[r2SCAN+SOC] Mg1 Nb1 Pd6 [P4/mmm], neutral Mg monovacancy (V_Mg), 32-atom cell: near-Fermi-level density of states (DOS, window half-width ≈ 0.4 eV) = 0.636 states/eV per atom
[HSE06] α-HGaO2 [Pnma]: E_form = -1.63 eV per atom; vs measured: formation enthalpy = -705.1 kJ/mol (powder, from solubility measurements and heat-capacity entropy)
[PBEsol] Al5 Ti2 Zr1 [C2/m], neutral Al antisite on the Ti site (Al_Ti), 32-atom cell, from the pure elements (remark: doubtful: it relaxed to a cell whose proportions differ from the given one's by over 8%): E_f = 0.36 eV
[r2SCAN] Mn1 Pt9 Sc2 [P4/mmm], neutral Mn antisite on the Pt site (Mn_Pt) (site 1 of 4), 24-atom cell: average outward displacement of the defect's nearest neighbors = -0.018 Å, largest displacement of a host atom = 0.035 Å
[HSE06] In5S7 [C2/m], (110) surface, 7.2 Å film: E_vac − E_VBM = 5.20 eV
[AM05] Ge4 Ni1 Pd3 [Pm], substitutional Sn on the Ge site (Sn_Ge) (next to 2 Ge, 2 Ni and 4 Pd), 1 in 16: near-Fermi-level density of states (DOS, window half-width ≈ 0.4 eV) = 0.307 states/eV per atom
[vdW-DF-cx] Ba1 N3 W1 (010) surface [C2/m], 3.9 Å film: E_vac − E_VBM = 2.50 eV
[PBEsol] D019 MoIr3, substitutional Y on the Mo site (Y_Mo), 1 in 6: near-Fermi-level density of states (DOS, window half-width ≈ 0.4 eV) = 0.546 states/eV per atom
[HSE06] Sr2GeO4 (strontium orthogermanate) [P2_1/c], substitutional P on the O site (P_O) (site 1 of 4), 1 in 16: substitutional energy = 5.63 eV
[r2SCAN+D3(BJ)] In2 Po5 [C2/m], atomically thin sheet, 1 layer: hole effective mass (harmonic mean over directions) = 0.987 m_e
[BLYP] Al1 In7 [Fm-3m], substitutional Cd on the In site (Cd_In) (next to 12 In), 1 in 28 (remark: doubtful): near-Fermi-level density of states (DOS, window half-width ≈ 0.4 eV) = 0.577 states/eV per atom
[PET-MAD-S 1.6 (machine-learned potential)] Al2 C3 Th2 (010) surface [Pnnm], 11.5 Å film: surface energy = 2.18 J/m^2
[HISS] IrSn2, (311) film, about 8 Å thick, with Pb for the outermost Sn: calculated band-gap energy = 0.00 eV
[PET-OMat-S (machine-learned potential)] La1 Lu1 Si8 Y6 [Cm]: compression modulus = 84 GPa
[r2SCAN] C2 Mo1 Nb2 Ta1 [P3m1], substitutional Zr on the Ta site (Zr_Ta), 1 in 4: lattice parameter a = 3.122 Å, c-axis lattice parameter = 9.794 Å, mean dopant-site bond length (CN = 3) = 2.260 Å, relative variation of the volume per atom = 1.192 %
[HSEsol] MnNi4Ge [C2/m], (100) surface, 3.7 Å film (remark: doubtful: it includes the strain energy of another functional's geometry): surface energy = 1.97 J/m^2
[r2SCAN] Hf1 Mo3 S4 Se2 Te2 [Cm]: mean atomic volume = 22.4 Å3/atom
[MACE-MPA-0 (machine-learned potential)] Hg8Se3STe4 [C2]: transverse sound velocity vt of the polycrystalline aggregate = 1.358 km s⁻¹, Debye temperature from elastic wave velocities = 140.7 K
[PBEsol] Ag2 Au1 Mg3 (101) surface [P4/mmm], 9.3 Å film: work function φ = 3.72 eV
[HSE06] MgHg2SeTe2 [Cm], (010) surface, 9.0 Å film: calculated band-gap energy = 1.90 eV
[r2SCAN+rVV10] Pb3 S1 Se1 Te1 [Imm2], substitutional In on the Pb site (In_Pb) (site 3 of 3), 16.7% In: calculated energy gap between occupied and unoccupied states = 0.000 eV
[optB88-vdW] Ta2RuNiSi2 [R3m], neutral Si vacancy (4-fold site), 24-atom cell, from the pure elements (remark: doubtful: it includes the strain energy of another functional's geometry): E_f = 3.87 eV
[HSE06] Ni4 O5 Zn1 (100) surface [C2/m], 4.3 Å film (remark: not the ground state): maximum atom-resolved spin moment = 1.535 Bohr magnetons
[r2SCAN+SOC] Mo3 Ta3 W2 [R-3m]: near-Fermi-level density of states (DOS, window half-width ≈ 0.4 eV) = 0.531 states/eV per atom